Calculated properties

With PBEsol+D3(BJ), we obtain for HgBr (mercury(I) bromide) (space group I4/mmm) (remark: doubtful: it relaxed to a cell whose proportions differ from the given one's by over 8%) a V/N of 25.0 Å³/atom. As measured, it has a volume of 30.00 Å³/atom (diffraction).